According to PBE, LuSc2N3 (space group P-3m1) has an average DOS within approximately ±0.4 eV of the Fermi level of 0.043 states/eV per atom.

At the PET-OMat-S (machine-learned potential) level, Bi_Se (next to 1 Pt and 2 Sn) in SnPtSe4 (space group P2/m) (1 in 16) (remark: doubtful: it includes the strain energy of another functional's geometry) shows a ΔE_sub of 1.01 eV.

According to PBE+D3, N_O (site 3 of 6) in MgZn5O6 (space group P3m1) (5.56% N) has a calculated largest eigenvalue gap in the neighborhood of the Fermi level of 1.097 eV and a calculated highest occupied to lowest unoccupied eigenvalue gap of 0.000 eV.

According to PBEsol, P_C (site 4 of 6) in NbSi5C6 (space group P3m1) (1 in 24) has an average DOS within approximately ±0.4 eV of the Fermi level of 0.219 states/eV per atom.

At the r2SCAN level, Va_Si^× (8-fold site) in C49 TiSi2 (30-atom cell, Si-rich) (remark: doubtful: it includes the strain energy of another functional's geometry) shows a ΔE_f of 1.26 eV.

At the PET-OMat-S (machine-learned potential) level, a neutral As-on-Sb antisite in In2GaAs2Sb (space group P3m1) (24-atom cell, from the pure elements) shows a ΔE_f of -0.42 eV.

According to r2SCAN, Va_Te^× in CoZnTe2 (space group P-4m2) (under +3% of biaxial strain in the (001) plane, 32-atom cell, from the pure elements) (remark: doubtful: it includes the strain energy of another functional's geometry) has a ΔE_f of 3.63 eV.

At the r²SCAN+D3(BJ) level, a (010)-oriented surface of Ga3NPAs (space group Cm) (5.5 Å film) (remark: doubtful: it includes the strain energy of another functional's geometry) shows a γ_surf of 1.04 J/m².

According to LDA, F_C (site 2 of 2) in TiMoCN (space group P3m1) (1 in 8) has an average DOS within approximately ±0.4 eV of the Fermi level of 0.492 states/eV per atom.

At the PBE level, a (110)-oriented surface of PtCdPb (space group F-43m) (11.5 Å film) shows a calculated E_gap of 0.00 eV.

According to PBE, a sheet of BiSc3Se2Te4 has a CBM effective mass of 0.49 m0.

At the vdW-DF-cx level, Va_S^× (site 1 of 5) in Cu6SeS5 (space group P3m1) (36-atom cell, from the pure elements) (remark: doubtful: it includes the strain energy of another functional's geometry) shows a ΔE_f of 2.19 eV.

At the LDA level, ordered Li2Si1.5Ge0.5O5 (space group P1) shows a CBM effective mass of 0.61 m0.

At the PBE level, CoPtAl2 (space group P4/mmm) shows a length of lattice vector a of 2.998 angstrom and a c-axis lattice parameter of 5.895 angstrom.

At the PBE+D3(BJ) level, ordered In0.5GaAl0.5O3 (space group R3) (remark: doubtful: it includes the strain energy of another functional's geometry) shows a formation energy of -2.08 eV atom⁻¹.

According to PBE, the (10-10) surface of hcp Ni (space group P63/mmc) (12.9 Å film) has a γ_surf of 1.97 J/m². Experiment gives Ni (Fm-3m) a mean surface energy of 1.94 J/m² (at melting point, in vacuum, zero creep).

According to r2SCAN, Nb_Ti^× (site 2 of 2) in Ti2NbVO8 (space group P1) (36-atom cell, from the pure elements) (remark: doubtful: it includes the strain energy of another functional's geometry) has a ΔE_f of 1.38 eV.

According to LDA, Fe2CoNi (space group P4/mmm) has a length of lattice vector a of 2.850 angstrom, a c-axis lattice parameter of 5.205 angstrom, a density ρ of 9.009 g cm⁻³, a mean distance to the closest neighbouring atom of 2.398 angstrom and a minimum nearest-neighbour distance of 2.397 angstrom.

At the PET-OMat-S (machine-learned potential) level, Ni6CuAu5 (space group Pmm2) shows an atomic volume of 15.7 Å^3/atom.

According to rVV10, MoSeTe (space group P3m1) (remark: doubtful: the gap is so narrow that the bands may be crossed or inverted) has a calculated E_g (direct) of 0.730 eV.

At the PBEsol level, Li8S3O (space group Pm-3m) shows a maximum zone-centre phonon frequency ω_max of the modelled cell of 575.0 cm-1.

At the SCAN level, Al2NP (space group R-3m) shows an average DOS within approximately ±0.4 eV of the Fermi level of 0.168 states/eV per atom.

According to PBE, Ga5Al3N3Sb3As2 (space group P3m1) (remark: doubtful: it includes the strain energy of another functional's geometry) has a formation energy of -0.05 eV atom⁻¹.

According to PET-OMAD-S (machine-learned potential), Au_Zn in SrPdZnSi2 (space group I-4m2) (1 in 5) has a ΔE_sub of -0.38 eV.

According to SevenNet-0 (machine-learned potential), SmOCl (space group P4/nmm) has an atomic volume of 18.3 Å^3/atom. As measured, it has a volume of 17.76 Å³/atom (diffraction).

According to r2SCAN, Ag2CuAl (space group Cm) has an average DOS within approximately ±0.2 eV of the Fermi level of 0.258 states/eV per atom and an average v_F of 10.69 10⁵ m/s.

According to PET-OMAD-S (machine-learned potential), the (010) surface of SnIn (space group C2/m) (8.4 Å film) has a γ_surf of 0.48 J/m².

At the SevenNet-l3i5 (machine-learned potential) level, Va_As^× in zincblende GaAs (space group F-43m) (32-atom cell, Ga-rich) shows a ΔE_f of 1.95 eV.

According to PBEsol, GaH3 (space group Fd-3m) has a density ρ of 2.479 g cm⁻³, a mean distance to the closest neighbouring atom of 1.738 angstrom, a length of lattice vector a of 9.203 angstrom and an average distance between Ga and its 6 nearest neighbours of 1.738 angstrom.

According to LAK, a (0001)-oriented surface of β-Si3N4 (4.4 Å film) has an electron affinity of 4.26 eV. Experiment gives Si3N4 (amorphous) an electron affinity of 2 eV.

According to HSE06, the (001) surface of open-framework Si (Si24) (space group Cmcm) (12.7 Å film, hydrogen-capped) has a calculated E_gap of 1.16 eV. In the lab, bulk Si (open-framework Si24, Cmcm) shows a band gap of 1.3 eV (quasidirect).

At the RPBE level, ringwoodite (Mg2SiO4) (remark: doubtful: it includes the strain energy of another functional's geometry) shows a formation energy of -2.57 eV atom⁻¹. In experiments on Mg2SiO4 (Fd-3m), the formation enthalpy is -2127 kJ/mol (ringwoodite, 298 K).